Computed values

Q: What does BLYP give for C14 Laves phase NbFe<sub>2</sub> [P6<sub>3</sub>/mmc]?
A: The lattice constant a is 4.848 Å and the lattice constant c is 8.020 Å.
Experimentally, NbFe2 (P63/mmc) has a = 4.838, c = 7.889 Å (MgZn2 type (C14)).

Q: What does r2SCAN0 give for hauerite (MnS2) [Pa-3]?
A: The volume is 19.0 Å³/atom.
In the lab, it shows a volume of 18.76 Å³/atom (diffraction).

Q: What does optB86b-vdW give for Mn3O4 [I41/amd]?
A: The bulk modulus is 131 GPa.
Experiment gives Mn3O4 (I41/amd) a bulk modulus of 137.4 GPa.

Task: estimate the PBEsol result for 3R-CuInO<sub>2</sub>.
Answer: lattice constant a 3.308 Å and lattice constant c 17.260 Å
Measurements on it find a = 3.292, c = 17.388 Å (diffraction).

Q: What does HSE06+D3 give for rhombohedral B<sub>4</sub>C [R-3m]?
A: The theoretical least direct gap is 2.53 eV.
Experimentally, B4C (R-3m) has a band gap of 2.09 eV (boron carbide, exact stoichiometry not stated; later revised value).

Q: What does HSE06, corrected for spin-orbit coupling give for wolframite-type NiWO<sub>4</sub>?
A: The formation energy is -1.95 eV/atom.
In experiments on it, the formation enthalpy is -1.958 eV/atom (298 K).

Task: estimate the vdW-DF3-opt2 result for Cs2TlAgBr6 [Fm-3m].
Answer: formation energy -1.06 eV/atom

Task: estimate the RPBE, Reuss's bound, as under hydrostatic pressure result for tetragonal Li<sub>2</sub>B<sub>4</sub>O<sub>7</sub> [I4<sub>1</sub>cd] (remark: it relaxed far from the starting structure).
Answer: bulk modulus 38 GPa